Computed values

GGA-PBEsol run on ZnHgS2 (P3m1), at 2 GPa finished: average electron effective mass = 0.07 m₀
M06-2X run on TiCdO3 (Pnma) finished: theoretical smallest direct gap = 7.240 eV; vs expt.: band gap = 2.8 eV (powder, diffuse reflectance)
GGA-PBEsol run on AlScIn2O6 (C2/m) finished: bulk modulus B_0 = 179 GPa
r²SCAN run on Al3WCo2 (P-4m2) finished: theoretical band gap = 0.00 eV